Simulation summary

In2GaP3 (space group R3), neutral P vacancy (site 1 of 4), 24-atom cell, from the pure elements | DFT-r2SCAN (remark: doubtful) | formation energy 2.43 eV
triclinic ZrS₂Br₂ (space group P-1, triclinic) | rVV10 | computed electronic band gap 1.31 eV
MgZn3O4 (space group C2/m) | HSEsol | computed electronic band gap 2.99 eV [measured: Mg0.25Zn0.75O (alloy, wurtzite, P63mc): band gap = 3.8 eV (film, 300 K, optical absorption)]
YSc5AlN7 (space group Cm), P substituting for N (site 2 of 7), 1 in 14 | rev-vdW-DF2 (remark: doubtful: it includes the strain energy of another functional's geometry) | energy of substitution 2.35 eV